Computed values

| Crystal | Symmetry | System | experimental value | Theory | Remark | Highest zone-center phonon [cm-1] |
|---|---|---|---|---|---|---|
| NaCl-type LaP | - | +3% biaxial strain parallel to (001) | - | PBE+D3(BJ) | without LO-TO splitting | 207 |
| C5Si4Zr | I-4 | - | - | GGA-PBEsol | without LO-TO splitting | 798 |
| FeHfLa2S6 | Fm-3m | - | - | SevenNet-0 (machine-learned potential) | without LO-TO splitting | 459 |
| half-Heusler GeNiTi | F-43m | - | - | MACE-MPA-0 (machine-learned potential) | without LO-TO splitting | 230 |
| Ca3ZnO4 | P-6m2 | - | - | MACE-MPA-0 (machine-learned potential) | without LO-TO splitting | 522 |
| CGe2Si | Pmm2 | - | - | GGA-PBE | without LO-TO splitting | 736 |
| BaF4Sr | P4/mmm | - | - | GGA-PBE | without LO-TO splitting | 325 |
| Si2CGe | P3m1 | - | - | r²SCAN | without LO-TO splitting | 720 |
| wurtzite InP | - | - | InP (zinc blende, F-43m): highest zone-centre phonon 302 cm⁻¹ (confocal micro-Raman) | GGA-PBEsol | without LO-TO splitting | 329 |
| WSSe | - | sheet, -1.5% biaxial strain in its plane | - | GGA-PBE | without LO-TO splitting | 409 |
| CaCdZn4O6 | Cm | - | - | SevenNet-l3i5 (machine-learned potential) | without LO-TO splitting | 544 |
| O4SiTi | P2 | uniaxial [001] strain of -3% | - | GGA-PBEsol | without LO-TO splitting | 1098 |
| 4H-SiC | P63mc | +0.5% uniaxial strain along [0001] | unstrained SiC (3-layer polytype, F-43m): highest zone-centre phonon 795 cm⁻¹ (Raman) | GGA-PBEsol | without LO-TO splitting | 903 |
| LaO3Sc | P3m1 | - | - | MACE-MPA-0 (machine-learned potential) | without LO-TO splitting | 621 |
| Ba2O6RuTa | Fm-3m | - | - | MACE-MPA-0 (machine-learned potential) | without LO-TO splitting | 721 |
| CuAu-I ordered InGaAs2 | P-4m2 | -1.5% uniaxial strain along [110] | - | PET-MAD-S 1.6 (machine-learned potential) | without LO-TO splitting | 240 |
| D022 Al3Ti | I4/mmm | ε = -2.4% along [110], all other strain components zero | - | PET-OMat-S (machine-learned potential) | without LO-TO splitting | 380 |
| Ba2FeO6V | Pmm2 | - | - | MACE-MPA-0 (machine-learned potential) | without LO-TO splitting | 718 |
| Ge2HfO8Zr | C222 | - | - | MACE-MPA-0 (machine-learned potential) | without LO-TO splitting | 800 |
| BiCuTe2 | R3m | - | - | LDA | without LO-TO splitting | 205 |
| Li4O10SiSnTi2 | P-4m2 | - | - | SevenNet-l3i5 (machine-learned potential) | without LO-TO splitting | 876 |
| Al6NbTi | Cmmm | - | - | GGA-PBE | without LO-TO splitting | 374 |
| AlBN2 | P-4m2 | [100], [001] shear strain component = +1.2% | - | LDA | without LO-TO splitting | 962 |
| Ti2SiGe | Pmmm | +2.4% biaxial strain in the (100) plane | - | GGA-PBE | without LO-TO splitting | 351 |